Calculated properties

Compound; Space group; Case; Method; Remark; Result; measured
ZnAuSrSi₂; I4̄m2; -; hybrid DFT (HSE06); -; density of states within about 0.4 eV of the Fermi energy 0.189 states/eV per atom; -
ordered Sc₂S₂.₅Se₀.₅; C2/m; -; rev-vdW-DF2; doubtful: it includes the strain energy of another functional's geometry; E_f -2.0 eV atom⁻¹; -
In₄AsNSb₂; Pm; -; LAK; doubtful: it includes the strain energy of another functional's geometry; E_f -0.1 eV atom⁻¹; -
Bi₃Pd₁₂Pt; P4/mmm; -; DFT (r2SCAN); -; density of states within about 0.4 eV of the Fermi energy 0.695 states/eV per atom; -
ScTiCu4Al2; I41/amd; -; DFT (r2SCAN); -; atomic volume 14 Å3/atom; -
Fe₂HfBa₃O₉; P3̄m1; -; DFT (PBEsol); doubtful: the moment doesn't fit the electron count, so bands are partly filled on this k-mesh; largest single-site spin moment (m_max) 2.918 μB; -
ordered Mg₀.₂₅Cd₀.₂₅Zn₀.₅Se; Pmm2; -; hybrid DFT (HSE06); -; "theoretical largest gap near EF 2.258 eV; theoretical E_gap (HOMO-LUMO) 2.258 eV"; -
ZnCaO₂; Pnma; -; DFT (r2SCAN); -; E_f -2.4 eV atom⁻¹; -
MgCd3Te4; Pm-3m; -; DFT (r2SCAN); -; "crystal density 6.509 g/cm^3; mean nearest-neighbor separation 3.030 Å; unit-cell edge length a 6.059 Å; average bond length from Cd to its 6 closest atoms 3.030 Å; average bond length from Mg to its 6 closest atoms 3.030 Å"; -
CuPt₆Co₅; -; (010) film, film thickness ca. 11 Å, Miller indices {110} in the underlying tetragonal lattice, Ni substitution at the outermost Co positions; DFT (r2SCAN); doubtful: the cell isn't fully relaxed; "density of states within about 0.2 eV of the Fermi energy 0.910 states/eV per atom; spin polarisation of the electronic states near the Fermi level -61.70 %; largest single-site spin moment (m_max) 2.242 μB"; -
Ga₆NiLa₂; Fm3̄m; (110) face, 12.5 Å thick; DFT-LDA; -; E_vac − EF 4.1 eV; -
Ga₄PtRu₂; I4/mmm; -; r²SCAN+rVV10; -; density of states within about 0.4 eV of the Fermi energy 0.372 states/eV per atom; -
AuGa; -; (10-10) film, about 10 Å thick; HSEsol+SOC; -; E_vac − EF 4.3 eV; -
AgTl₂KH₄; Imm2; -; WC; doubtful: the gap is so narrow that the bands may be inverted; hole effective mass mh* harmonically averaged over directions 0.386 m0; -
Pt₃Co; I4/mmm; (100) face, 5.7 Å thick; BEEF-vdW; -; E_vac − EF 5.4 eV; -
Cu₅Pd₄; I4/mmm; (110) face, 5.7 Å thick; r²SCAN+rVV10; -; surface energy σ 2.0 J/m2; -
CuNaCsP; P2₁/m; -; MACE-MPA-0 (machine-learned potential); -; "Hill-averaged shear modulus GH 9.00 GPa; E_VRH 23.63 GPa; Poisson's ratio (Voigt–Reuss–Hill average) 0.313; speed of sound (longitudinal, polycrystalline) 3.023 km/s; transverse wave speed cT in a polycrystalline solid 1.577 km/s; θD^el 171.5 K"; -
Rh₂Mg₂Sr; P4/mbm; -; PBEsol+DMFT; -; "highest long-lived on-site d-electron moment in the paramagnetic (PM) phase 0.029 μB; max. d-shell μ_inst 0.927 μB; quasiparticle mass enhancement 1/Z 1.069"; -
In₃Te; R3̄m; -; DFT (r2SCAN); -; "density of states within about 0.2 eV of the Fermi energy 0.384 states/eV per atom; mean Fermi speed 9.569 10⁵ m/s"; -
Al₂FeLiO₆; C2/m; (010) face, 4.2 Å thick; DFT (r2SCAN); not the ground state; conduction band minimum below the vacuum level 5.3 eV; -
SnNbTiHf; P4mm; (110) face, 4.9 Å thick; hybrid DFT (HSE06); doubtful: it includes the strain energy of another functional's geometry; surface energy σ 1.6 J/m2; -
α-tellurium dioxide; -; point defect Zr_{Te}, substituted fraction x = 1/8; DFT-LDA; -; "theoretical largest gap near EF 2.727 eV; theoretical E_gap (HOMO-LUMO) 2.727 eV"; TeO2 (P41212): optical gap 3.69 eV (from a Tauc plot for an indirect gap, at room temperature, by diffuse reflectance, on a powder)
Al₉PdAg₅Ca₆; P1̄; pair in the middle configuration; DFT (r2SCAN); -; minimum Pd–Pd separation 4.393 Å; -
FeCoNiAl; F-43m; Ru substituting for Co, 1 in 8; HSE12s; doubtful; total magnetization of the cell 47 μB; -